Computed values

Formula	Space group	Case	Theory	Remark	Result	experiment
BeZn$_2$Te$_3$	Cmc2$_1$	-	GGA-PBEsol	-	computed direct band gap 1.766 eV	-
TiSi$_2$C$_3$	P3m1	-3% uniaxial strain parallel to [0001]	B3PW91	-	computed direct band gap 2.574 eV	-
KRbTl$_2$O$_2$	Cm	ε$_{biax}$ = -1.6% in the (010) plane	r²SCAN+D3(BJ)	-	computed direct band gap 2.096 eV	-
CsF6NaSe	P312	-2% isotropic strain within the (0001) plane	TM	-	computed direct band gap 4.593 eV	-
BeCdO$_2$	I$\bar{4}$2d	-	N12-SX	-	computed direct band gap 3.108 eV	-
BeAl$_2$Te$_3$Se	P1	uniaxially strained by +3% along [100], zero transverse strain	GGA-PBEsol	-	computed direct band gap 1.588 eV	-
K$_2$CaH$_3$F	Immm	ε$_{biax}$ = -0.5% in the (001) plane	DD-r²SCANH	-	computed direct band gap 6.496 eV	-
SrLiSF	P4/nmm	-	HSE	-	computed direct band gap 4.701 eV; hole effective mass (harmonic mean over directions) 0.958 m₀	-
MgCd3S4	R3m	-4.5% biaxial strain in the (10-10) plane	HSE	-	computed direct band gap 2.354 eV; strain energy per atom 26.88 meV/atom; average in-plane stress (σ$_{xx}$ + σ$_{yy}$)/2 (tensile > 0) -3.822 GPa	-
LaAuSO2	P21	-	GW (G0W0 from PBE)	-	computed direct band gap 2.783 eV	-
Mg$_2$SeTe	P4/mmm	shear strain of +3.38% between the [100] and [001] directions	DD-PBE0	-	computed direct band gap 1.492 eV	-
Ba$_4$AsI$_5$	C2/m	using the Pb$_4$AsI$_5$ cell parameters	HSE	-	computed direct band gap 1.813 eV	-
MgMoN2	P63/mmc	-2% uniaxial strain along [0001]	HSE	-	computed direct band gap 2.311 eV	-
Th$_4$N$_4$BrCl$_3$	I4mm	-	EV93	-	computed direct band gap 3.120 eV	-
Zn$_4$S$_3$Te	Amm2	-	HSE	-	computed direct band gap 1.669 eV	-
CsLiMgO2	C2/m	-	BEEF-vdW	-	computed direct band gap 3.493 eV	-
RbCdYBr$_5$Cl	P1	-	DD-PBE0	-	computed direct band gap 6.162 eV	-
CdHgZn$_2$S$_4$	P3m1	-	B3LYP	-	computed direct band gap 1.995 eV	-
Ca4PBiBr2	P2/m, No. 10	-	WC	-	computed direct band gap 0.679 eV	-
MgCu$_2$SiTe$_3$Se	Cm	-	HSE	-	computed direct band gap 1.654 eV	-
HfRuTe	F-43m	-	r²SCAN	doubtful: two programs disagree under PBEsol	computed direct band gap 0.482 eV	-
AgCuAl$_2$O$_4$	P$\bar{6}$m2	ε$_{biax}$ = +0.5% in the (0001) plane	HSE	-	computed direct band gap 3.589 eV	-
BaAl2O4	P6322	-	HSE	-	computed direct band gap 5.776 eV	BaAl2O4 (P63): band gap = 5.8 eV (approximate)
AgNbO$_3$	R$\bar{3}$c	-	DD-r²SCANH	-	computed direct band gap 2.418 eV	AgNbO3 (Pbcm): band gap = 2.8 eV (polycrystal, UV-vis absorption)
Al$_2$SSe$_2$	Cm	using the Ga$_2$SSe$_2$ cell parameters	DD-RSH-CAM	-	computed direct band gap 2.791 eV	-
Cu$_2$HgGeS$_2$Te$_2$	Fmm2	ε$_{biax}$ = -1.6% in the (010) plane	HSE	doubtful	computed direct band gap 0.630 eV	-
K$_6$OTe$_2$	P$\bar{3}$m1	-	SOGGA11-X	-	computed direct band gap 4.110 eV	-
MgZn5O6	P-3m1	at 6 GPa	DFT-LDA	-	computed direct band gap 1.482 eV	-
Br6K2Th	P-31m	+1% axial strain in the [11-20] direction	HSEsol	-	computed direct band gap 5.559 eV	-
Ge$_2$SnS$_2$Te	P3m1	-	GGA-PBEsol	doubtful: it relaxed to a cell whose proportions differ from the given one's by over 8%	computed direct band gap 0.214 eV	-
K3Ta2NbO9	P-3m1	-	HSE	-	computed direct band gap 3.466 eV	-
In4AlPAs4	Imm2	+1% uniaxial strain along [100]	HSEsol	-	computed direct band gap 0.985 eV; strain energy per atom 0.748 meV/atom; uniaxial stress (+ tensile, − compressive) 0.915 GPa	-